First-principles data

1. K2Mn2V9O17 [P1]: r²SCAN+U volume 12.3 Å³ per atom
2. BaO2 [P63/mmc]: r2SCAN volume 19.8 Å³ per atom [experiment: BaO2 (I4/mmm): volume 16.33 Å³/atom (diffraction)]
3. CaY3Au6 [P4/mmm]: r2SCAN volume 21.9 Å³ per atom
4. MgBe2F6 [I-42m]: r2SCAN volume 21.0 Å³ per atom
5. Rb3As7 [Cm]: r²SCAN+rVV10 volume 35.5 Å³ per atom [experiment: Rb3As7 (P21/c): volume 33.38 Å³/atom (diffraction)]
6. K2FeBr4 [I-42m]: r²SCAN+U+rVV10 volume 45.5 Å³ per atom
7. Ca2CoVO5 [Ima2]: r²SCAN+U volume 12.2 Å³ per atom
8. SrCaCoN2 [C2/m]: r2SCAN volume 17.1 Å³ per atom
9. ThMn6Sn6 [P6/mmm]: r²SCAN+rVV10 volume 19.8 Å³ per atom
10. Rb2Te [P6222]: r²SCAN+rVV10 volume 41.4 Å³ per atom
11. La2Au6Sb3 [C2/m], non-spin-polarized: r2SCAN volume 24.6 Å³ per atom
12. KNO [Cmce]: r²SCANh volume 18.6 Å³ per atom